DFT results

LaInOSe₂ in Aem2, No. 39 by hybrid DFT (HSE06) -> average volume per atom 23.1 A^3/atom
CoPd₇ in Fm-3m, No. 225, neutral interstitial hydrogen (Hᵢ), Pd-rich limit, 32-atom supercell by DFT (PBEsol) -> ΔEf -0.18 eV
rhombohedral strontium uranate, (11-20) face, d_slab = 3.9 Å by hybrid DFT (HSE06) -> surface energy per unit area 0.57 J/m2
Al3GaSe2S2 in Cm by SCAN+rVV10 -> average volume per atom 24.2 A^3/atom
HfTaSe in P4/nmm, No. 129, neutral vacancy on the hafnium sublattice (VHf), 24-atom host supercell by TM -> density of states within about 0.4 eV of the Fermi energy 0.585 states/eV per atom
Mn₂CoAl in F-43m, No. 216, substitutional antimony impurity at the aluminum site (SbAl), site fraction 1/8 by DFT (r2SCAN) -> total magnetic moment per cell 66 μB, maximum local spin moment 3.725 μB
NiCu₃ in P4/mmm, No. 123, (110) face, d_slab = 3.5 Å by mBEEF -> total magnetic moment per atom 0.17 μB/atom
Mg2Cd3SeSTe3 in C2221 by hybrid DFT (HSE06) -> average volume per atom 31.2 A^3/atom
Co₃Te₄ in R-3m, No. 166, neutral vacancy on the cobalt sublattice (VCo) (next to 6 Te), 28-atom host supercell by rVV10 -> average outward breathing displacement of the defect's nearest neighbours 0.045 Å, maximum atomic displacement in the host lattice 0.061 Å
RhNiP in P4/nmm, No. 129, (100) face, d_slab = 3.5 Å by DFT (r2SCAN) -> density of states within about 0.2 eV of the Fermi energy 0.409 states/eV per atom
BiSb3Te6, (010) film, about 8 Å thick (on the ordered crystal's own axes), with S for the outermost Te by DFT (PBEsol) -> calculated Eg^dir 0.622 eV
Ba₂LaTaO₆ in R-3, No. 148, substitutional scandium impurity at the tantalum site (ScTa), site fraction 1/4 by hybrid DFT (HSE06) (remark: doubtful: it includes the strain energy of another functional's geometry) -> ΔE_sub 5.67 eV
Zr₂Ni₂Ag in P4/mbm, No. 127, (101) face, d_slab = 8.9 Å by hybrid DFT (HSE06) -> density of states within about 0.2 eV of the Fermi energy 0.593 states/eV per atom
AgNCO in Cmcm, No. 63 by HSE06+D3(BJ) -> calculated largest gap near EF 3.480 eV, calculated E_LUMO − E_HOMO 3.480 eV [measured: optical gap = 4.0 eV (optical)]
FeSi in Pm-3m, In substituting for Fe, 1 in 16 by DFT (r2SCAN) -> unit-cell edge length a 2.771 Å, doped-site bond distance d_avg, averaged over the 8 nearest neighbours 2.559 Å, relative change in mean atomic volume 4.927 %
CrMnO₄ in Cmcm, No. 63, substitutional iron impurity at the chromium site (FeCr), site fraction 1/6 by TM (remark: not the ground state) -> total magnetic moment per cell 32 μB, maximum local spin moment 3.858 μB
Pd₅CuIn₄ in P4/mmm, No. 123 by SOGGA -> calculated Eg 0.00 eV
Hf₄AlC₂Se in P-6m2, No. 187, substitutional tellurium impurity at the selenium site (TeSe), site fraction 1/4 by MACE-MPA-0 (machine-learned potential) -> ΔE_sub 1.51 eV
Mg2Cd4S3Se3 in P3m1, neutral Se vacancy (next to 1 Cd and 3 Mg), 48-atom cell, from the pure elements by AM05 (remark: doubtful: it includes the strain energy of another functional's geometry) -> ΔEf 3.57 eV
La₆GeAs₃S₂ in P-1, No. 2, neutral interstitial germanium (Geᵢ), 36-atom host supercell by DFT (PBEsol) -> density of states within about 0.4 eV of the Fermi energy 0.343 states/eV per atom
Ti2Ta2Zn in Fmmm, (100) surface, 3.5 Å film by r2SCAN+SOC (remark: doubtful) -> density of states within about 0.2 eV of the Fermi energy 1.299 states/eV per atom
V₂MoAu, (100)-oriented film, ≈9-Å-thick layer, indices in the ordered crystal's lattice basis by DFT (PBEsol) (remark: doubtful: the cells may be in different spin or electronic states, so their differences needn't come from the stated change) -> electron work function 4.12 eV
Zr₂RhNiCu₂In₂ in P-4m2, No. 115, neutral indium on the nickel site (InNi), 32-atom host supercell by hybrid DFT (HSE06) -> density of states within about 0.4 eV of the Fermi energy 0.348 states/eV per atom
gallium diiodide in C2, No. 5 by hybrid DFT (HSE06) -> calculated largest gap near EF 3.472 eV, calculated E_LUMO − E_HOMO 3.472 eV